r²SCAN gives Ru₃Cu (space group P6̄m2) a resistivity from phonons at 300 K (in the basal plane) of 9.086 μΩ cm, a resistivity from phonons at 300 K (along c) of 14.32 μΩ cm, an electron-phonon coupling constant λ of 0.390 and an electrons' mean free path at 300 K of 7.032 nm.
PBE+D3 predicts that rock-salt lanthanum monoantimonide (-2% (001) biaxial strain) has a mean Fermi velocity of 4.980 10⁵ m/s, a Drude plasma energy (mean over directions) of 1.745 eV, a Drude plasma energy (in the basal plane) of 1.762 eV, a Drude plasma energy (along c) of 1.709 eV, a resistivity times mean free path, ρλ (mean over directions) of 86.51 10⁻¹⁶ Ω m² and a resistivity times mean free path, ρλ (in the basal plane) of 84.58 10⁻¹⁶ Ω m².
GGA-PBEsol gives ordered Cd₀.₅Zn₀.₅Se (space group P4̄m2) an elastic Debye temperature of 220.2 K.
PBE+SOC predicts that TaW2Mo (space group F-43m) has an energy of formation of -0.10 eV/atom.
r²SCAN predicts that MgZn2Te3 (space group P3m1) has a mean electron mass of 0.14 m_e.
rigid-ion Morse (force field) predicts that anatase titanium(IV) oxide has a volume of 11.4 Å³/atom. As measured, it has a volume of 11.36 Å³/atom (diffraction).
GGA-PBEsol predicts that B2 MgAg (+2.4% (110) biaxial strain) has an electron-phonon coupling constant λ of 0.262 and an electrons' mean free path at 300 K of 22.61 nm.
GGA-PBEsol predicts that galena (PbS) (space group Fm-3m) has a shear modulus (Hill average) of 33.17 GPa, a Young's modulus (Hill average) of 84.10 GPa, an elastic constant C11 of 149.0 GPa, an elastic constant C12 of 15.95 GPa and an elastic constant C44 of 19.98 GPa. In the lab, PbS (Fm-3m) shows a shear modulus of 31.9 GPa (galena, 298 K, isotropic average), a Young's modulus of 70.2 GPa (300 K, from measured sound speeds, ultrasonic pulse-echo), a C11 of 127 GPa (galena, single crystal, 298 K), a C12 of 29.8 GPa (galena, single crystal, 298 K) and a C44 of 24.8 GPa (300 K).
GGA-PBEsol predicts that ordered ZnS₀.₅Se₀.₅ (space group P4̄m2) (-1% (001) biaxial strain) has a transverse speed of sound in a polycrystal of 2.526 km/s and an elastic Debye temperature of 307.6 K.
PET-OMAD-S (machine-learned potential) predicts that InGa2AlAs4 (space group P-4m2) (remark: without LO-TO splitting) has a top optical phonon of 359 cm-1.
HSE06@PBE predicts that Ga3P2N (space group I-4m2) has a calculated smallest direct gap of 1.096 eV.
GGA-PBE gives ZrVC₂ (space group R3̄m) an energy of formation of -0.62 eV/atom.